Calculated properties

formula & space group & theory & average volume per atom [Å³ per atom] & measured \\
\hline
CuNi2Sn & P4/mmm & vdW-DF2 & 14.7 & CuNi2Sn (Fm-3m): volume 13.05 Å³/atom (diffraction) \\